Simulation summary

[LAK] sodium manganese trifluoride (No. 62): spin moment of Mn = 4.24 μB
[rVV10] GeMnRu2 (No. 225): spin moment of Mn = 2.94 μB; vs lab value: ordered moment = 3.8 μB (for Mn, neutron diffraction)
[rVV10] Heusler Mn2VAl (Fm-3m): spin moment of Mn = 1.32 μB, spin moment of V = 0.65 μB; vs lab value: ordered moment = 1.5 μB (for Mn, give or take 0.3, by neutron diffraction), ordered moment = 0.9 μB (for V, by neutron diffraction)
[r²SCANh] MnNi (No. 123): spin moment of Mn = 3.93 μB, spin moment of Ni = 1.13 μB; vs lab value: MnNi (CuAu type, P4/mmm): ordered moment = 3.8 μB (for Mn, 0 K)